| Crystal | Space group | System | expt. | Method | Result |
|---|---|---|---|---|---|
| AuCoS2 | R-3m, no. 166 | - | - | HSE | E_form -0.47 eV atom⁻¹ |
| In5GaP2Bi4 | C2, no. 5 | - | - | GGA-PBEsol | atomic volume 32.1 Å³/atom |
| Ir7Rh | Fm-3m | - | - | MS2 | atomic volume 13.9 Å³/atom |
| CsScS2 | C2/c, no. 15 | - | - | r²SCAN | average Sc-site bond length (4 nearest neighbors) 2.444 angstrom |
| YInOSe2 | P4/nmm, no. 129 | - | - | PBEsol+U | electron band mass 0.16 m_0 |
| Cs3TaS2Se2 | Fmm2, no. 42 | -1% (001) biaxial strain | - | HSE | distance from S to its farthest first-shell neighbor 2.252 angstrom; strain component in the direction normal to (001) 0.573 % |
| open-framework Si (Si24) | Cmcm | - | bulk modulus 91 GPa (powder, synchrotron X-ray diffraction in a diamond anvil cell) | PET-OMAD-S (machine-learned potential) | bulk modulus B 78 GPa |
| Ti8CN | Fm-3m, no. 225 | - | - | BLYP | atomic volume 15.2 Å³/atom |